Calculated properties

In experiments on SrWO4 (tetragonal, I41/a), the density is 6.372 g/cm³ (X-ray). PBEsol gives strontium tungstate (space group Cmc21, #36) a mass density of 6.907 g/cm^3, a ⟨d_NN⟩ of 1.974 Å, an a-axis lattice constant of 3.879 Å, a unit-cell edge length b of 14.60 Å, a unit-cell edge length c of 5.697 Å and a shortest distance between tungsten and a neighbouring atom of 1.804 Å. PBEsol predicts that Mg6SSe5 (space group C2/m, #12) has a mass density of 4.013 g/cm^3, a ⟨d_NN⟩ of 2.667 Å, an a-axis lattice constant of 6.622 Å, a unit-cell edge length b of 11.47 Å, a unit-cell edge length c of 6.620 Å and a cell angle beta (conventional cell) of 109.5 degrees. HSE06 gives ordered Ga0.75Al0.25Sb (space group Amm2, #38) a mass density of 5.170 g/cm^3, a ⟨d_NN⟩ of 2.660 Å, an a-axis lattice constant of 4.351 Å, a unit-cell edge length b of 8.695 Å, a unit-cell edge length c of 12.28 Å and a mean separation ⟨d⟩ between gallium and its 4 closest neighbors of 2.661 Å. HSE06 gives LaLi2InO4 (space group P-3m1) a mass density of 4.406 g/cm^3, a ⟨d_NN⟩ of 1.908 Å, an a-axis lattice constant of 3.535 Å, a unit-cell edge length c of 11.55 Å and an average of the 2 shortest interatomic distances from the Li site of 1.769 Å. r2SCAN gives BaMg2Ag4 (space group I4/mmm) a mass density of 6.540 g/cm^3, a ⟨d_NN⟩ of 2.897 Å, an a-axis lattice constant of 7.347 Å, a unit-cell edge length c of 5.809 Å and an average of the 20 shortest interatomic distances from the Ba site of 3.629 Å. r2SCAN gives NaBiTe2 (space group R3m, #160) a mass density of 5.987 g/cm^3, a ⟨d_NN⟩ of 3.190 Å, an a-axis lattice constant of 4.448 Å, a unit-cell edge length c of 23.66 Å and an average of the 6 shortest interatomic distances from the Na site of 3.326 Å. r2SCAN gives Ba4Si2SeS7 (space group P1, #1) a mass density of 3.885 g/cm^3, a ⟨d_NN⟩ of 2.428 Å, an a-axis lattice constant of 6.680 Å, a unit-cell edge length b of 6.844 Å, a unit-cell edge length c of 8.985 Å and a nearest-neighbor distance averaged over Se atoms of 2.263 Å. r2SCAN predicts that Mg2Cd2TeS3 (space group Cm, #8) has a mass density of 3.925 g/cm^3, a ⟨d_NN⟩ of 2.521 Å, an a-axis lattice constant of 14.01 Å, a unit-cell edge length b of 4.222 Å, a unit-cell edge length c of 7.240 Å and a cell angle beta (conventional cell) of 100.8 degrees. r2SCAN predicts that SrLiSi (space group P63/mmc) has a mass density of 2.712 g/cm^3, a ⟨d_NN⟩ of 2.933 Å, an a-axis lattice constant of 4.719 Å, a unit-cell edge length c of 7.788 Å and an average of the 3 shortest interatomic distances from the Li site of 2.725 Å. r2SCAN predicts that AgSn2 (space group I4/mcm) has a mass density of 8.062 g/cm^3 and a mean separation ⟨d⟩ between tin and its 15 closest neighbors of 3.436 Å. Measurements on YVO4 (I41/a) find a = 5.04, c = 11.24 Å (powder, X-ray diffraction). Measurements on YVO4 (I41/amd) find a density of 4.22 g/cm³ (298 K). r2SCAN gives scheelite-type yttrium orthovanadate (space group I41/a, #88) a mass density of 4.770 g/cm^3, a ⟨d_NN⟩ of 1.832 Å, an a-axis lattice constant of 5.034 Å, a unit-cell edge length c of 11.20 Å and a mean separation ⟨d⟩ between yttrium and its 8 closest neighbors of 2.368 Å. r2SCAN gives BaCuSn (space group P-6m2, #187) a mass density of 5.860 g/cm^3, a ⟨d_NN⟩ of 2.953 Å, an a-axis lattice constant of 4.498 Å, a unit-cell edge length c of 5.169 Å and an average of the 3 shortest interatomic distances from the Cu site of 2.597 Å. r2SCAN predicts that ZrTi3Ta4Si4 (space group Amm2, #38) has a mass density of 8.733 g/cm^3, a ⟨d_NN⟩ of 2.654 Å, an a-axis lattice constant of 5.348 Å, a unit-cell edge length b of 5.348 Å, a unit-cell edge length c of 14.24 Å and a mean separation ⟨d⟩ between zirconium and its 5 closest neighbors of 2.718 Å. r2SCAN gives In4BSb5 (space group Imm2) a mass density of 5.736 g/cm^3, a ⟨d_NN⟩ of 2.621 Å, an a-axis lattice constant of 4.428 Å, a unit-cell edge length b of 22.32 Å, a unit-cell edge length c of 6.321 Å and an average of the 4 shortest interatomic distances from the B site of 2.411 Å. r2SCAN gives Sc2CoAg (space group P4/mmm, #123) a mass density of 5.992 g/cm^3, a ⟨d_NN⟩ of 2.795 Å, an a-axis lattice constant of 3.222 Å, a unit-cell edge length c of 6.854 Å and an average of the 8 shortest interatomic distances from the Co site of 2.735 Å. r2SCAN predicts that Cs2MgBrClI2 (space group Immm) has a mass density of 4.003 g/cm^3, a ⟨d_NN⟩ of 3.018 Å, an a-axis lattice constant of 5.243 Å, a unit-cell edge length b of 5.560 Å, a unit-cell edge length c of 18.76 Å and an average of the 9 shortest interatomic distances from the Cs site of 3.787 Å.